DFT results

[r²SCAN+rVV10] RaPb2F6 (Immm): computed energy band gap = 4.7 eV
[DFT-HSE06] monoclinic aluminum orthoniobate: computed energy band gap = 5.1 eV
[DFT-HSE06] titanyl fluoride (P4mm): computed energy band gap = 4.9 eV; vs experiment: TiOF2 (cubic, Pm-3m): band gap = 2.97 eV (powder, UV-Vis diffuse reflectance)
[DFT-HSE06] Na3Cu3OTe2 (P31m): computed energy band gap = 0.9 eV
[DFT-r2SCAN] Bi2SnO5 (Cmc21): computed energy band gap = 2.2 eV
[DFT-r2SCAN] Ac3Cu2Se2 (R-3m): computed energy band gap = 0.0 eV
[DFT (LDA)] Sc3B4 (R-3m): computed energy band gap = 0.0 eV
[r²SCAN+D4] TaNbSe2Cl2 (P3m1): computed energy band gap = 1.0 eV
[DFT-HSE06] Li2AcSbS4 (C2): computed energy band gap = 2.0 eV
[DFT-HSE06] ZrGe2TeF6 (Amm2): computed energy band gap = 2.6 eV
[DFT-HSE06] Ag3SnF7 (Cm): computed energy band gap = 2.9 eV
[DD-RSH-CAM with spin-orbit coupling] famatinite-type InGa3P4 (I-42m): computed energy band gap = 2.3 eV
[DD-r²SCANH with spin-orbit coupling] demicheleite-(I) (bismuth thioiodide): computed energy band gap = 1.8 eV; vs experiment: band gap = 1.63 eV (band-edge photoluminescence peak at room temperature)
[r²SCANh] orthorhombic zinc monoarsenide: computed energy band gap = 1.1 eV; vs experiment: band gap = 0.9 eV (diffuse reflectance)
[r²SCAN+rVV10] ClO3F (R3m): computed energy band gap = 5.3 eV
[DFT-r2SCAN] Li2PtSi2 (R-3m): computed energy band gap = 0.0 eV
[DFT-r2SCAN] LiTcGa2 (I4/mmm): computed energy band gap = 0.0 eV
[r²SCAN+rVV10] SrCu2GeSe4 (I222): computed energy band gap = 0.0 eV
[DD-r²SCANH with spin-orbit coupling] Tl2Ag2SiS4 (Ibam): computed energy band gap = 2.5 eV
[DFT-HSE06] CuBe2InTe4 (I-42m): computed energy band gap = 1.6 eV
[DFT-HSE06] BTON (Cc): computed energy band gap = 2.5 eV; vs experiment: BaTaO2N (cubic perovskite, Pm-3m): optical gap = 1.86 eV (powder, 298 K, UV-vis diffuse reflectance)
[DFT-HSE06] FePTe (P2_1/c): computed energy band gap = 1.7 eV
[DD-RSH-CAM with spin-orbit coupling] TlRa2NbO6 (Fm-3m): computed energy band gap = 4.3 eV
[DFT-HSE06] Na2HfSe3 (R-3): computed energy band gap = 2.4 eV